DFT results

Within RPA@r2SCAN, orthorhombic KPH₂ (No. 44) is found to have a formation energy per atom of -0.33 eV per atom.
In experiments on AgCl (Fm-3m), the band gap is 3.2 eV (indirect). Within PBE0, rock-salt AgCl (Fm-3m) is found to have a computed bandgap of 3.13 eV.
Measurements on HfO2 (P21/c) find a thermal conductivity of 1.67 W/(m K) (monoclinic, 311 K). Within PET-OMAD-S (machine-learned potential), monoclinic hafnium oxide (No. 14) is found to have an average κL at 300 K of 11.46 W/(m·K) and an orientation-averaged phonon thermal conductivity at 300 K for isotopically pure material of 11.51 W/(m·K).
Experimentally, FeAl (Pm-3m) has a band gap of 0 eV (metallic, no gap). cubic iron monoaluminide (FeAl) (No. 221) was studied in WC+SOC, where its computed bandgap equals 0.00 eV.
Within HSE06, Sc4AuCu3 (P4/mmm) is found to have a formation energy per atom of -0.43 eV per atom.
Within PBEsol, orthorhombic Cd₂MgSe₃ (No. 44) is found to have a mean atomic volume of 27.5 Å3/atom.
Within PBEsol, tetragonal W₄Ru (No. 139) is found to have a formation energy per atom of 0.17 eV per atom.
rhombohedral Ni₂Ag₃ (No. 166) was studied in PBEsol, where its Debye temperature from elastic wave velocities equals 312.4 K.
AcKSe2 (R-3m) (-2% biaxial strain in the (0001) plane) was studied in PET-MAD-S 1.6 (machine-learned potential), where its energy difference ΔE with respect to the unstrained lattice equals 6.620 meV atom⁻¹ and its average of the two in-plane principal stresses (tension taken as positive) equals -1.592 GPa.
In the lab, ZnO (P63mc) shows a volume of 11.80 Å³/atom (diffraction). body-centered tetragonal zinc oxide was studied in r2SCAN, where its mean atomic volume equals 12.4 Å3/atom.
Within PBEsol, tetragonal MgPd₄Zn₂Ga (No. 123) is found to have a single-crystal elastic constant C33 of 177.2 GPa, a single-crystal elastic constant C44 of 81.98 GPa, an isotropic Poisson ratio (VRH) of 0.322, a polycrystalline longitudinal sound velocity of 4.889 km s⁻¹, a vt (polycrystal) of 2.504 km s⁻¹ and a Debye temperature from elastic wave velocities of 344.6 K.
Rh4IrPtCu6 (Cm) was studied in SOGGA, where its formation energy per atom equals 0.09 eV per atom.
Within LDA, orthorhombic Au₄PdSn₃ (No. 25) (remark: doubtful: it relaxed to a cell whose proportions differ from the given one's by over 8%) is found to have a mean atomic volume of 20.6 Å3/atom.
tetragonal RuNiCu (No. 99) was studied in PBEsol, where its formation energy per atom equals 0.22 eV per atom.
Within HSE06, orthorhombic Co₃In₂B₂ (No. 65) is found to have a computed bandgap of 0.00 eV.
Within HSEsol, cubic Rb₂NaInCl₆ (No. 225) is found to have a computed bandgap of 4.47 eV.
Within AM05, monoclinic TiNb₃Al₄ (No. 6) (remark: doubtful: it includes the strain energy of another functional's geometry) is found to have a formation energy per atom of -0.28 eV per atom.
Within AK13, trigonal AlGa₃P₄ (No. 156) is found to have a computed bandgap of 2.44 eV.
Within G0W0+BSE, rhombohedral CaSc₂HfO₆ (No. 148) is found to have an Eb^exc of the direct-exciton ground state of 0.881 eV, a lowest dipole-allowed exciton energy of 5.890 eV and a RI at 589 nm (incl. excitons) of 1.972.
Within PBEsol, trigonal Sc₃Sb₂Se (No. 164) is found to have a product of resistivity and electron mean free path in the ab plane of 19.66 10⁻¹⁶ Ω m², a c-axis resistivity–mean free path product of 41.58 10⁻¹⁶ Ω m², an isotropic Poisson ratio (VRH) of 0.259, a polycrystalline longitudinal sound velocity of 4.934 km s⁻¹, a vt (polycrystal) of 2.815 km s⁻¹ and a Debye temperature from elastic wave velocities of 328.6 K.
Within PBEsol, BaCu2Al (R-3m) (+2.25% uniaxial strain along [0001]) is found to have a minimum optical phonon frequency ω_min at the Γ point (imaginary modes negative) of 53.03 cm⁻¹.
Experiment gives CuSeO3 (monoclinic, P21/c) an ordered moment of 0.46 μB (for Cu, 1.5 K, neutron diffraction). Within LDA, triclinic copper selenite (CuSeO₃) (No. 2) (remark: not the ground state) is found to have a maximum site-projected spin moment of 0.565 μ_B.
monoclinic SrOBr (No. 12) was studied in rVV10, where its minimum optical phonon frequency ω_min at the Γ point (imaginary modes negative) equals 58.35 cm⁻¹.
Within r2SCAN, NbPtGe (P21/m) is found to have a mean atomic volume of 16.2 Å3/atom.
Ac4SeS3Cl4 (P-43m) was studied in HSE06, where its computed bandgap equals 4.48 eV.
Within r2SCAN, monoclinic Sc₃Se₂O₂ (No. 12) is found to have a mean atomic volume of 16.6 Å3/atom.
Within HSEsol, Tl3BiSe4 (I4/mmm) is found to have an electronic density of states near the Fermi level (within about 0.2 eV) of 0.401 states/eV per atom.
tetragonal ZrSe (No. 129) (on the lattice of ZrS) was studied in mBEEF (remark: doubtful), where its ⟨vF⟩ equals 4.054 10⁵ m/s.
Within HISS, tetragonal MnGaSi (No. 139) (remark: without LO-TO splitting) is found to have a top zone-centre optical mode of 530 cm⁻¹.
tetragonal TaWV₂Ge₂ (No. 99) was studied in PBEsol, where its mean atomic volume equals 14.6 Å3/atom.
MgMn2Se2Te (Imm2) was studied in LDA (remark: not the ground state), where its maximum site-projected spin moment equals 4.293 μ_B.
tetragonal NbCoNiSi₂ (No. 119) was studied in PBEsol, where its net spin moment equals 0.05 μ_B/atom.